Simulation summary

[DFT (LDA)] rhombohedral Al4As4In3P3 (No. 160): computed band gap = 0.73 eV
[mBJ] YScTa2O8 (P2): computed band gap = 5.32 eV
[DFT (PBEsol)] B11 TiAu (P4/nmm): resistivity times mean free path, ρλ (in the basal plane) = 11.24 10⁻¹⁶ Ω m², resistivity times mean free path, ρλ (along c) = 25.83 10⁻¹⁶ Ω m²
[DFT (PBEsol)] trigonal C6Ta5Zr (No. 164): energy of formation = -0.73 eV/atom
[DFT (r2SCAN)] HfTaSi (Ima2): energy of formation = -0.69 eV/atom
[DFT (PBE)] Fe2Ta (P63/mmc), on the lattice of Fe2W (remark: doubtful): computed band gap = 0.00 eV; vs experiment: unstrained Fe2Ta (P63/mmc): band gap 0 eV (metallic, no gap)
[MACE-MPA-0 (machine-learned potential)] orthorhombic O3Pb2Pd (No. 71): volume = 16.1 Å³/atom
[DFT (r2SCAN)] Sr3Ti2HfO9 (P4/mmm) (remark: doubtful: it includes the strain energy of another functional's geometry): energy of formation = -3.55 eV/atom
[DFT (PBEsol)] trigonal Al2C4TaTi5 (No. 156), +2.4% biaxial strain in the (0001) plane: density of states within about 0.4 eV of the Fermi level = 0.315 states/eV per atom, energy relative to the unstrained cell = 17.23 meV/atom, mean in-plane stress, positive in tension = 9.076 GPa
[PET-OMat-S (machine-learned potential)] trigonal ordered Sc0.5Ga0.5N (No. 156): volume = 13.2 Å³/atom
[DFT (PBE)] Ta3Nb2VN6 (P-6), -1% uniaxial strain along [0001]: volume = 11.1 Å³/atom
[DFT (PBEsol)] ordered SnS1.8Se0.2, 2D sheet, +1% biaxial strain in its plane (remark: doubtful): mean electron mass = 0.36 m_e